PBEsol+D3 predicts that ordered Ba0.25Sr0.5Ca0.25S (Cmmm) (remark: doubtful) has a conduction-band effective mass of 0.39 m0. GGA-PBEsol gives MnPt7 (I4/mmm) an E_f of -0.17 eV per atom. GGA-PBEsol predicts that SrCd3Al2 (P6/mmm) (on the lattice of SrAg3Al2) has an electronic density of states near the Fermi level (within about 0.2 eV) of 0.305 states/eV per atom, a modulus of rigidity (Hill average) of 42.86 GPa, an isotropic Young's modulus in the Voigt–Reuss–Hill (VRH) scheme of 111.3 GPa, a single-crystal elastic constant C11 of 138.8 GPa, a single-crystal elastic constant C12 of 54.50 GPa and a single-crystal elastic constant C13 of 68.32 GPa. M08-SO predicts that Na4Li4HfSnO8 (P-1) has a computed E_gap of 6.46 eV. PET-OMAD-S (machine-learned potential) gives V3In (Cmcm) (remark: doubtful: it relaxed to a cell whose proportions differ from the given one's by over 8%) a lowest zone-centre optic mode frequency (negative when imaginary) of -106.4 cm⁻¹. GGA-PBEsol predicts that Mg2Cd3ZnO6 (P2/m) (under uniaxial strain of -1.5% in the [010] direction, other dimensions fixed) has a ΔE vs. the undeformed cell of 2.083 meV per atom and a longitudinal stress in uniaxial tension (+) or compression (−) of -3.482 GPa. PBEsol+DMFT gives VAu3 (Pm-3m) a largest long-lived d-shell local moment in the paramagnetic state of 3.336 μB and a largest instantaneous d-electron local moment of 3.489 μB. GGA-PBEsol predicts that NbRu4Al3 (I4/mmm) has a volume of 13.8 Å³ per atom. HSE gives CsCrP2S7 (C2) a lattice parameter a of 8.611 Å, a cell length b of 9.718 Å, a cell length c of 7.150 Å, a ρ of 2.633 g/cm³, a mean NN distance of 2.211 Å and an angle between the a and c axes of the conventional cell of 96.57 °. Experimentally, it has a = 8.587, b = 9.546, c = 6.75 Å (single crystal, 290 K, single-crystal X-ray diffraction, on the paper's own axes). PET-OMat-S (machine-learned potential) predicts that ordered Mo0.5W0.5Ir2Ga (P4/mmm) has an E_f of -0.38 eV per atom. HSE06+D3 predicts that C10H9IN2O (P-1) has a ρ of 1.966 g/cm³, a mean NN distance of 1.188 Å, a lattice parameter a of 5.789 Å, a cell length b of 7.881 Å, a cell length c of 11.84 Å and a mean radius of the first coordination shell around the iodine site of 2.082 Å. GGA-PBEsol gives WMn2Ni (P4/mmm) a bulk modulus K of 277 GPa. rVV10 predicts that ZrTi3S8 (R-3m) has a lowest zone-centre optic mode frequency (negative when imaginary) of -117.5 cm⁻¹. r²SCAN gives ordered Ba0.5Sr0.5Nb2O6 (P2/m) (+2.4% (100) biaxial strain) a volume of 13.9 Å³ per atom. HSE06+D3(BJ) predicts that Mo2NbVSe8 (Pmm2) has a volume of 19.2 Å³ per atom. GGA-PBEsol gives scheelite-type LuVO4 (I41/a) (+3% uniaxial strain along [110]) a volume of 11.3 Å³ per atom. Experiment gives unstrained LuVO4 (I41/amd) a volume of 12.80 Å³/atom (298 K, diffraction).